Simulation summary

[PET-OMat-S (machine-learned potential)] SnSi5 (Imm2): elastic Debye temperature = 457.3 K
[WC] (0001) trigonal Te surface, 6.0 Å thick film: surface energy = 0.2 J/m²
[optB88-vdW] Sn2CSi (P3m1), substitutional N on the C site (N_C), 25% N-doped: density of states within about 0.4 eV of the Fermi level = 0.244 states/eV per atom
[PBE] cubic SrSnO3 (Pm-3m), substitutional Bi on the Sn site (Bi_Sn), substitution level 1/8: substitution energy = 2.9 eV
[HSE03] (111) Ge-I surface, hydrogen-terminated film, 6.7 Å thick: calculated band gap = 1.1 eV
[SevenNet-0 (machine-learned potential)] (110) HfCoIrSi2 surface (Cmme), 9.5 Å thick film: surface energy = 1.6 J/m²
[MACE-MPA-0 (machine-learned potential)] (100) anti-K2NiF4-type Sr4Sb2O surface, 7.4 Å thick film: surface energy = 0.7 J/m²
[PBEsol] (001) BaSi surface (Cmcm), 8.2 Å thick film: surface energy = 0.7 J/m²
[PET-MAD-S 1.6 (machine-learned potential)] PbSi2N4 (R3m): volume = 11 Å³ per atom
[vdW-DF-cx] W2MoCrN4 (P-3m1), substitutional vanadium on the Cr site, substitution level 1/4 (remark: doubtful: it includes the strain energy of another functional's geometry): substitution energy = -1.3 eV
[PBEsol] CuInSe2 (P3m1): volume = 24 Å³ per atom [observed: CuInSe2 (I-42d): volume 24.26 Å³/atom (diffraction)]
[r2SCAN] (11-20) δ-WN surface (P-6m2), 7.2 Å thick film: work function = 4.5 eV [observed: WN (phase not stated): work function 5 eV]